First-principles data

We ran HSE06+D3 on tetragonal thallium indium selenide (TlInSe2) (space group I4/mcm) and found that its ΔHf is -0.62 eV/atom.
We ran DFT (r2SCAN) on orthorhombic O4Ti3 (space group Pnma) and found that its ΔHf is -3.07 eV/atom.
We ran DFT (r2SCAN) on tetragonal LaNi4Pd8 (space group I4/mmm) and found that its ΔHf is -0.25 eV/atom.
When tetragonal Ga5V2 (space group P4/mbm) is calculated with DFT (r2SCAN), the ΔHf is -0.30 eV/atom. Measurements on Ga5V2 (P4/mbm) find a formation enthalpy of -116 kJ/mol (powder, 298 K, direct synthesis calorimetry).
When cubic Re2TaTi (space group Fm-3m) is calculated with DFT-PBEsol, the ΔHf is -0.44 eV/atom.
When hexagonal AlCuDy (space group P-62m) is calculated with DFT (r2SCAN), the ΔHf is -0.50 eV/atom.
When Bi2SbAs (space group R3m) is calculated with r²SCAN+rVV10, the ΔHf is -0.01 eV/atom.
When vysotskite (PdS) (space group P42/m) is calculated with r²SCAN+rVV10, the ΔHf is -0.47 eV/atom. Experimentally, PdS (P42/m) has a formation enthalpy of -75 kJ/mol.
When W2TeSeS2 (space group Amm2) is calculated with r²SCAN+rVV10, the ΔHf is -0.62 eV/atom.
When tetragonal Au2SbSn (space group P4/mmm) is calculated with DFT (r2SCAN), the ΔHf is -0.06 eV/atom.
When Y4C3 (space group I-43d) is calculated with r²SCAN+rVV10, the ΔHf is -0.41 eV/atom.
When orthorhombic AgCs2NbTe4 (space group Fddd) is calculated with DFT (r2SCAN), the ΔHf is -0.85 eV/atom.